Simulation summary

[DFT (PBEsol)] Cs₂SnBrCl₃I₂ (Fmm2), +3% equibiaxial strain in (100): average volume per atom = 36.3 Å^3/atom
[DFT (PBEsol)] ZrSi₂CGe₂ (Imm2), +1.5% equibiaxial strain in (100) (remark: doubtful): strain energy = 6.215 meV atom⁻¹
[hybrid DFT (HSE06)] Ni2GeSb (P-6m2): calculated band gap = 0.00 eV
[PET-OMat-S (machine-learned potential)] intermetallic TiZr₄Zn₃ (P4/mmm): average volume per atom = 19.1 Å^3/atom
[PET-OMat-S (machine-learned potential)] intermetallic CaZn₃Ga (I4mm) (remark: without LO-TO splitting): highest optical phonon frequency at Γ = 201 1/cm
[SCAN+rVV10] lanthanum titanium magnesium carbide (LaTi₂MgC) (P4/mmm): enthalpy of formation = -0.04 eV per atom
[DFT (PBEsol)] RbHS (Cmcm), relaxed at 3 GPa from an Ama2 cell (remark: without LO-TO splitting): highest optical phonon frequency at Γ = 2534 1/cm
[DFT (r2SCAN)] zinc-blende BeSe (F-43m), +1% biaxial strain in the (001) plane (remark: without LO-TO splitting): highest optical phonon frequency at Γ = 489 1/cm [experimental value: BeSe (F-43m): highest zone-centre phonon 501 cm⁻¹ (film, Raman scattering)]
[DFT (LDA)] Hg₄MnSe₂Te₃ (Imm2) (remark: not the ground state): total magnetic moment per atom = 0.49 Bohr magnetons per atom
[revTPSS] ordered Sn₀.₅Ge₀.₂₅Si₀.₂₅ (P4̄m2), -1.5% equibiaxial strain in (001): strain energy = 3.749 meV atom⁻¹, average of the two in-plane principal stresses (tension taken as positive) = -1.468 GPa
[PET-MAD-S 1.6 (machine-learned potential)] tantalum iridium silicide (TaIrSi) (F4̄3m): polycrystalline longitudinal sound velocity = 5.081 km/s, polycrystalline shear wave velocity = 2.670 km/s, Debye temperature (elastic) = 343.0 K
[hybrid DFT (HSE06)] BiTeF (R-3m): calculated minimum direct energy gap = 1.658 eV
[hybrid DFT (HSE06)] yttrium lutetium boride (YLuB₂) (P1̄): density of states N(E) averaged over approximately EF ± 0.4 eV = 0.472 states/eV per atom, maximum zone-centre vibrational frequency of the computational cell = 916.5 1/cm, formation energy referenced to the Cmcm phases of YB and LuB = 1.902 meV atom⁻¹
[hybrid DFT (HSE06)] intermetallic LaTiCu₂Ga (I4̄m2) (remark: without LO-TO splitting): highest optical phonon frequency at Γ = 214 1/cm
[PET-MAD-S 1.6 (machine-learned potential)] Fr2PI3Br2 (Cm): bulk modulus B = 12 GPa
[DFT (PBEsol)] intermetallic RhAg₂CuAl₄ (P3m1): enthalpy of formation = -0.32 eV per atom
[DFT (r2SCAN)] intermetallic Ti₂IrAl₃ (R3̄m): lowest zone-centre optic mode frequency (negative when imaginary) = 100.8 1/cm
[DFT (PBEsol)] ordered Cs₀.₂₅K₀.₇₅H (I4/mmm): bulk modulus B = 13 GPa
[r2SCAN+D3(BJ)-ATM] intermetallic Bi₈Pd₃Rh (C2/m): average volume per atom = 24.5 Å^3/atom
[DFT (r2SCAN)] ordered Ge₀.₇₅Sn₀.₂₅O₂ (P2/m): Debye temperature (elastic) = 696.6 K
[r2SCAN+SOC] intermetallic TaHfWMo (P4mm): enthalpy of formation = 0.00 eV per atom
[DFT (r2SCAN)] Mg4ZnCdS6 (C2/m): shortest bond length from Zn to its first coordination sphere = 2.583 Å, longest Zn–X distance (X = first-shell neighbor) = 2.586 Å
[DFT (r2SCAN)] manganese cobalt boride (Mn₂CoB₂) (Cmmm): calculated band gap = 0.00 eV
[DD-RSH-CAM] 2H-ZnS: calculated minimum direct energy gap = 4.017 eV [experimental value: band gap 3.91 eV (2H, 2 K, gap at Gamma)]